crystal	space group	case	theory	remark	result	experiment
Cd(CH4N2S)2(SCN)2·2H2O	#2	vacancy on the hydrogen sublattice, 2i Wyckoff site with reduced coordinates (0.07, 0.38, 0.34)	r2SCAN+rVV10 with HSE06 band edges	further charges may be stable	number of unpaired electrons per defect of charge +1 0.00; number of unpaired electrons per defect of charge 0 1; number of unpaired electrons per defect of charge -1 0.00	-
InP	-	H(i) migration, zinc-blende, q=+1	RPA+ on r2SCAN's orbitals	-	migration energy for three-dimensional diffusion 0.99 eV	-
BaAl(BO3)F2	#190	vacancy on the barium sublattice	r2SCAN with HSE06 band edges	-	(-/2-) double acceptor level above the valence band 2.28 eV; (-/2-) double acceptor level below the conduction band 6.02 eV	-
NaS2	#122	nitrogen-on-sulfur substitution, crystallographic site 16e at (0.12, 0.65, 0.65), synthesis conditions most favoring the defect	r2SCAN with HSE06 band edges	-	formation energy at the VBM for charge state +1 1.88 eV; formation energy at the VBM for charge state 0 2.68 eV; formation energy at the VBM for charge state -1 4.66 eV	-
PrCuSb2(101)	#129	top layer Sb, then CuSb	r2SCAN	-	direction-averaged surface stress (tensile positive) 1.0 N/m	-
InGa7O12	#2	fluorine-on-oxygen substitution, most favourable growth environment for this defect, position 2i, (x, y, z) = (0.06, 0.27, 0.04)	r2SCAN with HSE06 band edges	-	formation energy at the VBM for charge state +1 -2.76 eV; formation energy at the VBM for charge state 0 1.15 eV	-
titanite-type CaGe2O5	#15	single Ca ↔ Ge site swap, charge: 0	r2SCAN	-	antisite pair formation energy (nearby sites) 4.90 eV	-
BiZnF6	#163	-	r2SCAN	-	enthalpy of formation -2.31 eV atom⁻¹	-
Be4Te3Se(001)	#115	top layer a half-occupied layer of Be, then Te, Be and Se, from the bulk band edges	r2SCAN	-	ionization potential (IP) 5.19 eV	-
monoclinic ZrO2	P21/c	Hf on Zr's site next to Si on Zr's site	HSE06	some electrons of Hf_Zr–Si_Zr(-2) may be the host's own; some electrons of Si_Zr(-2) may be the host's own	complex binding energy (positive if bound) for (Hf(Zr)-Si(Zr))′′ from Hf(Zr)× + Si(Zr)′′ 0.02 eV	-
PbUO4	Pbcm	F on O's site, site 8e at 0.3 0.09 0.58	HSE06	-	(+/0) donor level above the valence band 1.60 eV; (+/0) donor level below the conduction band 1.54 eV	-
BiS2(311)	#12	top layer S, then S and Bi, from the bulk band edges	HSE06	-	electron affinity 4.12 eV	-
Cu2AlBSe4	#82	interstitial hydrogen	HSE06	-	(+/-) transition level above the valence band 0.63 eV; (+/-) transition level below the conduction band 2.00 eV	-
ScV2O6(010)	#8	top layer ScV2O6, then ScV2O6, from the bulk band edges	HSE06	-	ionization potential (IP) 7.16 eV	-
WO3(010)	#60	top layer O, then WO	r2SCAN	-	Δz of surface O (positive away from the slab center) -0.14 Å	-
α-Al2O3	-	silicon–titanium defect pair (Si(Al)–Ti(Al))	HSE06	another spin is within 0.1 eV	μ_spin(q = -3) 3 μB	-
HfZrO4	#7	tungsten–yttrium defect pair (W(Hf)–Y(Hf)), ordered alloy phase	HSE06	-	complex binding energy (positive if bound) for Fermi energy at mid-gap 0.44 eV; complex binding energy (positive if bound) for neutral defects 3.08 eV	-
Gd2Ti0.25Sn1.75O7	#227	chemically disordered alloy	r2SCAN	-	energy of mixing 2.2 meV per atom; solid-solution interaction parameter W 0.112 eV per shared site; net magnetic spin moment μ_spin 0.00 Bohr magnetons per atom; density 7.54 g cm⁻³; relative volume deviation from Vegard's law 0.0 %	-
spinel ZnAl2Se4	-	-	r2SCAN	-	volume per atom 21.2 Å3/atom	ZnAl2Se4 (I-4): volume 23.58 Å³/atom (diffraction)
alpha-ZrSb2(010)	-	top layer a half-occupied layer of Sb, then Sb and Zr	r2SCAN	-	vacuum work function 4.64 eV	-
zinc-blende GaP	#216	cadmium–tellurium defect pair (Cd(Ga)–Te(P))	r2SCAN	-	complex binding energy (positive if bound) for (Cd(Ga)-Te(P))× from Cd(Ga)′ + Te(P)• 0.48 eV	-
Sr6BiAl(BO3)6	R-3	(3-2-12) surface, ending in half a plane of O over O, half a plane of O and O	r2SCAN	-	Δz of surface O (positive away from the slab center) -0.52 Å	-
CaGa2Se4	#70	selenium-on-gallium antisite, lattice site 32h, frac. coords 0.08 0.3 0.25, in the growth limit where the defect forms most readily	r2SCAN with HSE06 band edges	-	formation energy at the VBM for charge state +3 0.23 eV; formation energy at the VBM for charge state +2 0.51 eV; formation energy at the VBM for charge state +1 0.62 eV; formation energy at the VBM for charge state -1 2.83 eV; formation energy at the VBM for charge state -2 5.26 eV; formation energy at the VBM for charge state -3 7.53 eV	-
β-Ga2O3	-	chlorine–fluorine defect pair (Cl(O)–F(O))	HSE06	-	μ_spin(q = +2) 0 μB	-